{"formula": "HfV2Si6", "sg": "C222", "xc": "PBEsol", "bulk modulus K [GPa]": 169}
{"formula": "Sr2IrRuFe2Ge4", "sg": "C222", "xc": "BEEF-vdW", "DOS near E_F (about ±0.4 eV) [states/eV per atom]": 0.740, "spin polarization near the Fermi level [%]": -43.02, "maximum local spin moment [μ_B]": 1.696, "mixing energy relative to SrRuFeGe2 and SrIrFeGe2 in the I-4m2 structure [meV/atom]": 1.817}
{"formula": "MgSn2", "sg": "P-62m, hexagonal", "xc": "PBEsol", "calculated bandgap energy [eV]": 0.00}
{"formula": "KN3", "sg": "R-3m", "experiment": "KN3 (I4/mcm): formation enthalpy = 1.381 kJ/mol (thermochemical measurement)", "xc": "PET-OMat-S (machine-learned potential)", "E_form [eV atom⁻¹]": -0.25}
{"formula": "Ba2OTe", "sg": "P4/nmm", "xc": "PBEsol", "frequency of the lowest Γ-point optical mode (negative values denote imaginary frequencies) [cm-1]": 34.51, "orientation-averaged phonon thermal conductivity at 300 K [W m-1 K-1]": 2.450, "in-plane (⊥ c) lattice thermal conductivity at 300 K [W m-1 K-1]": 2.985, "c-axis lattice thermal conductivity at 300 K [W m-1 K-1]": 1.381, "orientation-averaged phonon thermal conductivity at 300 K for isotopically pure material [W m-1 K-1]": 2.472}
{"formula": "Sr2ScAlO6", "sg": "Fm-3m", "xc": "SCAN", "DOS near E_F (about ±0.2 eV) [states/eV per atom]": 0.762}
{"formula": "TaWMoAs3", "sg": "R3, rhombohedral", "xc": "HSE06", "volume per atom [Å³/atom]": 16.3}
{"formula": "ordered Al0.8Ga0.2As", "sg": "Imm2, orthorhombic", "xc": "GFN1-xTB (tight binding)", "frequency of the lowest Γ-point optical mode (negative values denote imaginary frequencies) [cm-1]": 53.44}